First-principles data

With r²SCAN+rVV10, we obtain for tetragonal PdMnTe (space group #129) a maximum local magnetic moment of 4.28 μ_B, a magnetisation μ0M of 0.00 T, an absolute spin polarisation at the Fermi level of 0.0 % and an E(lowest non-FM order) − E(FM) of -71 meV per magnetic atom.
Calculations on orthorhombic Fe2NdSiC (space group #63) with DFT-PBE (remark: 4f moments left out) yield a maximum local magnetic moment of 0.75 μ_B, a magnetisation μ0M of 0.00 T, an absolute spin polarisation at the Fermi level of 0.0 % and an E(lowest non-FM order) − E(FM) of -7 meV per magnetic atom.
Calculations on orthorhombic GeReF8 (space group #20) with DFT (r2SCAN) yield a maximum local magnetic moment of 1.30 μ_B, a magnetisation μ0M of 0.00 T and an E(lowest non-FM order) − E(FM) of -61 meV per magnetic atom.
With DFT-PBE, we obtain for cubic Cr2CsF6 (space group #227) a maximum local magnetic moment of 2.83 μ_B, a magnetisation μ0M of 0.55 T, an absolute spin polarisation at the Fermi level of 100 % and an E(lowest non-FM order) − E(FM) of 29 meV per magnetic atom.
With DFT (r2SCAN), we obtain for FeOF (space group I41md) a maximum local magnetic moment of 3.77 μ_B, a magnetisation μ0M of 0.00 T and an E(lowest non-FM order) − E(FM) of -295 meV per magnetic atom. When FeOF (P42/mnm) is measured, the ordered moment is 4.8 μB (for Fe, 4.2 K).
Calculations on Li4Ni3F12 (space group R-3) with r²SCAN+U (remark: the magnetic order is undecided) yield a maximum local magnetic moment of 1.74 μ_B, a magnetisation μ0M of 0.25 T and an E(lowest non-FM order) − E(FM) of 0.0 meV per magnetic atom.
Calculations on layered lithium chromium oxide with DFT (r2SCAN) yield a maximum local magnetic moment of 2.37 μ_B, a magnetisation μ0M of 0.00 T and an E(lowest non-FM order) − E(FM) of -66 meV per magnetic atom. Experimentally, LiCrO2 (R-3m) has an ordered moment of 2.68 μB (for Cr, give or take 0.13).
Calculations on tetragonal ZnPt2Mn (space group #123) with DFT (r2SCAN) yield a maximum local magnetic moment of 4.07 μ_B, a magnetisation μ0M of 0.00 T, an absolute spin polarisation at the Fermi level of 0.0 % and an E(lowest non-FM order) − E(FM) of -40 meV per magnetic atom.
Calculations on orthorhombic Mn12F23 (space group #44) with r²SCAN+U+rVV10 yield a maximum local magnetic moment of 4.25 μ_B, a magnetisation μ0M of 0.23 T and an E(lowest non-FM order) − E(FM) of -16 meV per magnetic atom.
Calculations on orthorhombic VTlCl2F (space group #63) with r²SCAN+rVV10 yield a maximum local magnetic moment of 2.08 μ_B, a magnetisation μ0M of 0.00 T and an E(lowest non-FM order) − E(FM) of -161 meV per magnetic atom.
With DFT (r2SCAN), we obtain for orthorhombic ScMn2NaO6 (space group #59) a maximum local magnetic moment of 2.34 μ_B, a magnetisation μ0M of 0.00 T and an E(lowest non-FM order) − E(FM) of -47.5 meV per magnetic atom.
Calculations on triclinic RuCoSr2O6 (space group #1) with DFT (r2SCAN) yield a maximum local magnetic moment of 2.71 μ_B and a magnetisation μ0M of 0.00 T.
Calculations on rhombohedral InMnNaS3 (space group #160) with DFT (r2SCAN) yield a maximum local magnetic moment of 4.12 μ_B, a magnetisation μ0M of 0.00 T and an E(lowest non-FM order) − E(FM) of -128 meV per magnetic atom.
Calculations on CrTiO4 (space group I41md) with r²SCAN+U yield a maximum local magnetic moment of 1.84 μ_B, a magnetisation μ0M of 0.39 T, an absolute spin polarisation at the Fermi level of 100 % and an E(lowest non-FM order) − E(FM) of 24 meV per magnetic atom.
With DFT (r2SCAN), we obtain for Na2MgFeF6 (space group C2/m) (remark: the magnetic order is undecided) a maximum local magnetic moment of 3.44 μ_B, a magnetisation μ0M of 0.41 T and an E(lowest non-FM order) − E(FM) of 0.0 meV per magnetic atom.
With r²SCAN+U, we obtain for Na2FeF6 (space group P42/mnm) (remark: the magnetic order is undecided) a maximum local magnetic moment of 3.29 μ_B, a magnetisation μ0M of 0.39 T and an E(lowest non-FM order) − E(FM) of 0.0 meV per magnetic atom.
Calculations on triclinic Nb2PdTlO8 (space group #2) with DFT (r2SCAN) yield a maximum local magnetic moment of 0.55 μ_B, a magnetisation μ0M of 0.00 T and an E(lowest non-FM order) − E(FM) of -3 meV per magnetic atom.
Calculations on RuReO4 (space group C2/m) with DFT (r2SCAN) yield a maximum local magnetic moment of 0.50 μ_B, a magnetisation μ0M of 0.00 T, an absolute spin polarisation at the Fermi level of 0.0 % and an E(lowest non-FM order) − E(FM) of -7.2 meV per magnetic atom.
With r²SCAN+U, we obtain for monoclinic NiCuLa2O6 (space group #12) (remark: the magnetic order is undecided) a maximum local magnetic moment of 0.90 μ_B, a magnetisation μ0M of 0.00 T and an absolute spin polarisation at the Fermi level of 0.0 %.
With DFT (r2SCAN), we obtain for Rh2TiSn (space group Fm-3m) a maximum local magnetic moment of 0.35 μ_B, a magnetisation μ0M of 0.18 T, an absolute spin polarisation at the Fermi level of 2 % and an E(lowest non-FM order) − E(FM) of 4 meV per magnetic atom.
Calculations on monoclinic Fe2B7 (space group #12) with DFT (r2SCAN) (remark: the magnetic order is undecided) yield a maximum local magnetic moment of 1.54 μ_B, a magnetisation μ0M of 0.18 T, an absolute spin polarisation at the Fermi level of 0.0 % and an E(lowest non-FM order) − E(FM) of 0.0 meV per magnetic atom.
With DFT-PBE, we obtain for Li2MnTeO6 (space group Pnn2) a maximum local magnetic moment of 2.36 μ_B, a magnetisation μ0M of 0.00 T and an E(lowest non-FM order) − E(FM) of -9 meV per magnetic atom.
Calculations on CdNi2O3 (space group P-3m1) with r²SCAN+U yield a maximum local magnetic moment of 1.68 μ_B, a magnetisation μ0M of 0.00 T and an E(lowest non-FM order) − E(FM) of -75 meV per magnetic atom.
With DFT (r2SCAN), we obtain for rhombohedral NbCrBa2O6 (space group #160) a maximum local magnetic moment of 2.26 μ_B, a magnetisation μ0M of 0.00 T and an E(lowest non-FM order) − E(FM) of -116 meV per magnetic atom.